Simulation summary

compound  symmetry  theory  remark  volume [Å³ per atom]  experimental value
W3Ir  Pm-3n  vdW-DF-C09  -  15.5  -
SnGe2Si4C3  Cm  PBEsol  -  14.5  -
Sc3MnS4  Pm-3m  PET-OMat-S (machine-learned potential)  -  17.6  -
YCdGa  Cmcm  PET-OMat-S (machine-learned potential)  -  22.7  -
BaCa2P2  P-3m1  PBEsol  doubtful: it relaxed to a cell whose proportions differ from the given one's by over 8%  29.8  -
AgBC4N4  P-43m  PET-MAD-S 1.6 (machine-learned potential)  -  18.8  -
MnCoPd2Ni8  P-1  SevenNet-l3i5 (machine-learned potential)  -  11.8  -
Co2ZnSi  Fm-3m  PBEsol  -  10.7  -
SrCaPb4Sn2Te8  I4/mmm  PET-MAD-S 1.6 (machine-learned potential)  -  34.5  -
B4AlSbP2As2  Imm2  BEEF-vdW  -  15.3  -
SrCaCu2As2  P-3m1  r²SCAN  -  21.0  -
LiAg3Bi4Zr2O8Se4  C222  r²SCAN  -  16.4  -
YScIn2N4  P21/m  SevenNet-l3i5 (machine-learned potential)  -  13.1  -
Hg3ZnSeTe3  Pmm2  PET-MAD-S 1.6 (machine-learned potential)  -  32.2  -
Ca3Ag2Zn  P4/mmm  MACE-MPA-0 (machine-learned potential)  -  25.6  -
InAl3BAs5  R3m  LDA  -  21.5  -
Al2Si2SO5  Cm  r²SCAN  -  11.8  -
PdNi  P3m1  SevenNet-l3i5 (machine-learned potential)  -  13.6  -
K3VO4  I-42m  PBEsol  -  19.8  volume = 17.82 Å³/atom (diffraction)
VHg2Ga  P4/mmm  LDA  -  16.5  -
Nb2ZrVB3  Cm  HSE06  -  13.4  -
Cs2InBiI6  R-3  PET-OMat-S (machine-learned potential)  -  51.7  -
tetragonal TlS  I4/mcm  PET-OMAD-S (machine-learned potential)  -  25.2  volume = 25.76 Å³/atom (diffraction)
Na4TlI5  Immm  r²SCAN+rVV10  -  34.9  -
AlGaSbAs  Cmmm  LDA  -  26.8  -
W4Pt5Cu  P4/mmm  EAM (force field)  -  15.9  -
LaPtGe3  I4mm  PBEsol  -  19.9  -
ZnVO3  Cmcm  HSE06  -  13.9  -
RbCrI3  C2/m  PET-OMat-S (machine-learned potential)  -  40.4  RbCrI3 (C2): volume = 37.65 Å³/atom (diffraction)
PbTe  P63/mmc  SCAN  -  34.9  PbTe (Fm-3m): volume = 33.36 Å³/atom (120 K, diffraction)
SrAuP  P63/mmc  PBEsol  -  22.5  -
Ca3Hf2TiIr3Ga3  Imm2  PET-OMat-S+D3(BJ) (machine-learned potential)  -  17.0  -